Crystal & Space group & Case & Functional & Remark & Result & measured \\
\hline
SnBe$_2$GeP$_4$ & I$\bar{4}$ & - & hybrid DFT (HSE06) & - & calculated E$_g$^dir 1.872 eV & - \\
Ba$_3$SiO & Imma & at 4.5 GPa & DFT (r2SCAN) & - & mean atomic volume 28.2 Å³ per atom & - \\
Cu$_4$HfSc & P4/mmm & - & PET-MAD-S 1.6 (machine-learned potential) & - & polycrystalline shear modulus in the Voigt-Reuss-Hill approximation 40.14 GPa; Young's modulus (Voigt–Reuss–Hill average) 108.1 GPa; second-order elastic constant C$_{11}$ 135.5 GPa; second-order elastic constant C$_{12}$ 108.0 GPa; second-order elastic constant C$_{13}$ 96.67 GPa; second-order elastic constant C$_{33}$ 186.5 GPa & - \\
3R-WSe$_2$ & - & +0.5% biaxial strain in the (0001) plane & HSE06+D3(BJ) & - & calculated bandgap 1.27 eV & WSe2 (phase not stated): band gap = 1.2 eV (indirect, bulk, p-type) \\
LiScAuIn & F-43m & - & DFT-PBEsol & doubtful & ε(0) 25.3 & - \\
LaBN$_2$ & R$\bar{3}$m & -1.5% biaxial strain in the (10-10) plane & vdW-DF-C09 & - & strain energy per atom 4.637 meV per atom; direction-averaged in-plane stress σ$_{ip}$ (positive for tension) -2.976 GPa & - \\
InRh$_2$Cd & Fm$\bar{3}$m & - & DFT (r2SCAN) & - & N(E) within ~0.2 eV of E$_F$ 0.348 states/eV per atom; mean magnitude of the group velocity on the Fermi surface 6.335 10⁵ m/s & - \\
B$_2$NP & Pmc2$_1$ & +2.4% biaxial strain in the (001) plane & hybrid DFT (HSE06) & - & calculated bandgap 1.88 eV & - \\
Zn$_3$Hg$_2$S$_2$Te$_3$ & Imm2 & +2% uniaxial strain along [100] & hybrid DFT (HSE06) & - & mean atomic volume 27.7 Å³ per atom & - \\
AlIn$_2$P$_2$Sb & Cm & - & optB86b-vdW & doubtful: it includes the strain energy of another functional's geometry & E$_f$ -0.23 eV atom⁻¹ & - \\
Hf$_3$N$_4$ & Pnma & - & PET-MAD-S 1.6+D3(BJ) (machine-learned potential) & - & mean atomic volume 11.9 Å³ per atom & Hf3N4 (I-43d): volume = 10.75 Å³/atom (diffraction) \\
Pt$_5$SiP & P4/mmm & - & PET-OMat-S (machine-learned potential) & - & bulk modulus K 215 GPa & - \\